Simulation summary

We ran PBEsol on beta-SrSi2 [I41/amd] and found that its phonon resistivity ρ_ph perpendicular to c at T = 300 K is 25.55 μΩ·cm, its c-axis ρ_e-ph at 300 K is 47.67 μΩ·cm, its electron-phonon coupling parameter is 0.371 and its electron mean free path (EMFP) at 300 K is 8.566 nm.

We ran PBEsol on rock-salt TiN (under uniaxial strain of +2% in the [111] direction, other dimensions fixed) and found that its phonon resistivity ρ_ph perpendicular to c at T = 300 K is 15.55 μΩ·cm, its c-axis ρ_e-ph at 300 K is 16.30 μΩ·cm, its electron-phonon coupling parameter is 0.708 and its electron mean free path (EMFP) at 300 K is 3.953 nm. Measurements on unstrained TiN (Fm-3m) find a resistivity of 22 μΩ cm (298 K). Measurements on unstrained TiN (fcc, Fm-3m) find a resistivity of 21.7 μΩ cm (293 K).

We ran PBEsol on 3R-CaGe2 [R-3m] and found that its phonon resistivity ρ_ph perpendicular to c at T = 300 K is 55.29 μΩ·cm, its c-axis ρ_e-ph at 300 K is 29.50 μΩ·cm, its electron-phonon coupling parameter is 0.157 and its electron mean free path (EMFP) at 300 K is 13.35 nm.

We ran PBEsol on 3R-CaSi₂ and found that its phonon resistivity ρ_ph perpendicular to c at T = 300 K is 40.15 μΩ·cm, its c-axis ρ_e-ph at 300 K is 27.64 μΩ·cm, its electron-phonon coupling parameter is 0.166 and its electron mean free path (EMFP) at 300 K is 13.28 nm. Experimentally, CaSi2 (R-3m) has a resistivity of 33.2 μΩ cm (3-layer polytype, polycrystal, 273 K).